Computed values

1. CrFeP2O8 (P21/m): DFT (r2SCAN) total magnetic moment per atom 0.17 μ_B/atom
2. Fe2SrOS2 (Pmmn): DFT (PBEsol) total magnetic moment per atom 1.27 μ_B/atom
3. Al2CuPtRu2 (P-4m2): DFT (PBEsol) total magnetic moment per atom 0.19 μ_B/atom
4. InScMn2O6 (P-3m1), -1.2% biaxial strain in the (0001) plane: DFT (PBEsol) total magnetic moment per atom 0.74 μ_B/atom
5. 4H-barium manganite, under biaxial strain of +3% in the (11-20) plane: PBE+U (remark: not the ground state) total magnetic moment per atom 0.60 μ_B/atom
6. FeCaBa2O4 (Pmmm): DFT (PBEsol) total magnetic moment per atom 0.43 μ_B/atom
7. MnHgS2 (P3m1): DFT (PBEsol) (remark: not the ground state) total magnetic moment per atom 1.25 μ_B/atom
8. LaBi2RuO6 (R3): DFT (PBEsol) total magnetic moment per atom 0.10 μ_B/atom
9. Ag2CoSnO4 (C2/m), spins ferromagnetic: DFT (r2SCAN) total magnetic moment per atom 0.38 μ_B/atom
10. fcc iron (Fm-3m): DFT (PBEsol) (remark: not the ground state) total magnetic moment per atom 0.40 μ_B/atom; vs experiment: Fe (fcc, Fm-3m): saturation moment per atom = 2.5 μB (film, metastable fcc, epitaxial, high-spin, lattice constant 3.65 A)
11. NiPtCoFe (Pmmm): DFT (PBEsol) total magnetic moment per atom 1.39 μ_B/atom; vs experiment: Fe0.25Co0.25Ni0.25Pt0.25 (alloy, Fm-3m): saturation moment per atom = 1.464 μB (magnetization isotherm at 50 K)
12. ZnMnOS (P3m1), uniaxial [0001] strain of -1.5%: TASK total magnetic moment per atom 1.25 μ_B/atom
13. FeCrO3 (R3c), under biaxial strain of +2% in the (0001) plane: DFT (PBEsol) total magnetic moment per atom 0.00 μ_B/atom
14. ZrV3O8 (C2/m): r²SCAN+rVV10 total magnetic moment per atom 0.25 μ_B/atom
15. WTi3O8 (Cmmm): DFT (PBEsol) total magnetic moment per atom 0.02 μ_B/atom
16. PVO4 (Cmmm): DFT (PBEsol) (remark: not the ground state) total magnetic moment per atom 0.21 μ_B/atom
17. Ni (Im-3m): DFT (r2SCAN) total magnetic moment per atom 0.61 μ_B/atom; vs experiment: Ni (bcc, Im-3m): saturation moment per atom = 0.52 μB (film under 3.5 nm thick on GaAs(001))
18. Co2CuAl3 (C2/m), -2.4% biaxial strain in the (001) plane: DFT (PBE) total magnetic moment per atom 0.17 μ_B/atom
19. TiV2NbO8 (Cmmm), -1.5% uniaxial strain along [100]: SCAN total magnetic moment per atom 0.25 μ_B/atom
20. Fe3CrO6 (R3): DFT (PBEsol) total magnetic moment per atom 0.19 μ_B/atom
21. ZnPdMn2 (P4/mmm): RPBE (remark: not the ground state) total magnetic moment per atom 1.97 μ_B/atom
22. Ag3Co3Fe2 (P4mm), uniaxial strain ∥ [001]: +1.5%, transverse dimensions constant: DFT (PBEsol) total magnetic moment per atom 1.29 μ_B/atom
23. AgCo2 (P-3m1): DFT (PBE) total magnetic moment per atom 1.12 μ_B/atom
24. VHfSi8C10 (Cm): DFT (PBE) total magnetic moment per atom 0.05 μ_B/atom